First-principles data

| Compound | Space group | System | Theory | Result | experiment |
|---|---|---|---|---|---|
| trigonal Mg3SnGe2S6 | P-3m1 | - | HSE06+D3 | total magnetic moment per atom 0.00 Bohr magnetons per atom | - |
| CuBSeS | I212121 | temperature: 300 | r²SCAN | lattice thermal conductivity along the c axis at 300 K (BTE, r2SCAN) 7.83 W/(m K) | - |
| tetragonal Ti2VO6 | P42/mnm | - | Meep, on r²SCAN+U with the gap of HSE06 | wire grid polarizer contrast ratio at 193 nm 31.6 dB; WGP transmittance at 193 nm 27 % | - |
| rhombohedral Ti4Mo3 | R-3 | - | r²SCAN | current spin polarisation (positive for majority spin) 0.00 %; min. plasma freq. over all directions 2.63 eV; largest principal plasma frequency 3.28 eV; resistivity × mean free path (ρλ) 13.6 10⁻¹⁶ Ω m²; ρ_0λ along the optimal transport axis 12.5 10⁻¹⁶ Ω m²; ρλ figure of merit along the least favorable axis 16.5 10⁻¹⁶ Ω m² | - |
| scrutinyite-type tin dioxide | - | - | r²SCAN | volume per atom 11.9 Å³ per atom | SnO2 (P42/mnm): volume = 11.92 Å³/atom (diffraction) |
| rhombohedral Zr5NbN5H2 | R3m | - | r²SCAN | ΔE_f -1.53 eV/atom | - |
| galena (PbS) | Fm-3m | - | r²SCAN+rVV10 | mean effective mass m* of the heavier charge carrier 0.19 m_0 | - |
| marcasite-type osmium diantimonide | - | - | r²SCAN+rVV10 | volume per atom 21.4 Å³ per atom | volume = 21.26 Å³/atom (diffraction) |
| tetragonal Mn2Si | P4/nmm | (110) facet | r²SCAN | E_vac − E_F 4.37 eV | - |
| cubic SbTe3 | Im-3m | - | r²SCAN+rVV10 | bulk elastic modulus 58 GPa | - |
| rhombohedral LaAgTi2O6 | R32 | - | r²SCAN | volume per atom 11.7 Å³ per atom | - |
| TlYTe4 | I4/mcm | - | HSE | computed band-gap energy 0.54 eV | - |
| monoclinic Cu11Zn3GeS15 | Cm | - | r²SCAN | optical transmission window width above the lowest-energy plasmon 0.20 eV; C* 37; a* (redness/greenness) 37; CIELAB yellow-blue coordinate b* -5; lowest plasma energy E_p over electric-field directions 1.99 eV; solar absorptance α_s (flat surface) 47 % | - |
| BiRh3S6 | P-31c | temperature: 300 | r²SCAN+rVV10 | LTC in the direction of easiest heat flow at 300 K from the phonon Boltzmann equation at the r2SCAN level 8.64 W/(m K); average lattice thermal conductivity κ_L at 300 K without isotope scattering (Boltzmann transport equation, r2SCAN) 6.70 W/(m K); r2SCAN BTE 4ph share of heat-carrying phonon scattering at T = 300 K 5.1 %; mean free path above which phonons carry half of the heat at 300 K (Boltzmann transport, r²SCAN) 19.5 nm; BTE-calculated LTC along the a axis at 300 K using r2SCAN 8.64 W/(m K); κ_ph(300 K) parallel to b from the Peierls–Boltzmann equation at the r²SCAN level 8.64 W/(m K) | - |
| Ti4N5 | I4/m | (001) surface | r²SCAN | γ_surf 1.28 J/m² | - |
| TiBeB | P63/mmc | (0001) surface | r²SCAN | γ_surf 2.62 J/m² | - |